Computed values

As measured, bulk Te (P3121) has a band gap of 0.34 eV (direct). Calculations on a (0001)-oriented surface of trigonal tellurium (9.9 Å thick layer) with LDA yield a calculated band-gap energy of 0.00 eV.
Calculations on AlB3P4 (space group P-43m, No. 215) with HSE06 yield a calculated band-gap energy of 1.70 eV.
With HSE06+D3(BJ), we obtain for a (11-20)-oriented surface of ordered In0.25Ga0.25Al0.5P (space group R3m, No. 160) (7.9 Å thick layer) a calculated band-gap energy of 2.06 eV.
When bulk LuIn3 (AuCu3 type, Pm-3m) is measured, the band gap is 0 eV (a metal, no gap). Calculations on a (111)-oriented surface of LuIn3 (space group Pm-3m, No. 221) (7.8 Å thick layer) with r2SCAN yield a calculated band-gap energy of 0.00 eV.
With vdW-DF-C09, we obtain for a (110)-oriented surface of NaCl-type potassium hydride (11.9 Å thick layer) a calculated band-gap energy of 2.69 eV.
As measured, InP0.6As0.4 (alloy, F-43m) has a band gap of 0.93 eV (film, 4 K, photoluminescence). Calculations on ordered InP0.6As0.4 (space group R3m, No. 160) with PBEsol (remark: doubtful: the gap is so narrow that the bands may be crossed or inverted) yield a calculated band-gap energy of 0.07 eV.
Calculations on a (11-20)-oriented surface of HfSiC2 (space group R3m, No. 160) (9.9 Å thick layer) with HSE06@PBE yield a calculated band-gap energy of 1.49 eV.
Calculations on a 2D sheet of Hf3S5Te (space group Cm, No. 8) (1-layer slab) with LDA yield a calculated band-gap energy of 0.00 eV.
With B3LYP, we obtain for In3AlN4 (space group P3m1) a calculated band-gap energy of 1.76 eV.
With PBE, we obtain for a (001) thin film of CrB (chromium monoboride) (roughly 7 angstroms thick) (remark: doubtful) a calculated band-gap energy of 0.00 eV.
With r2SCAN, we obtain for Ba4Mg2P3Cl3 (space group C2/m) a calculated band-gap energy of 0.34 eV.
With HSEsol, we obtain for a (100)-oriented surface of LaZnSbO (space group P4/nmm, No. 129) (4.2 Å thick layer) a calculated band-gap energy of 1.25 eV.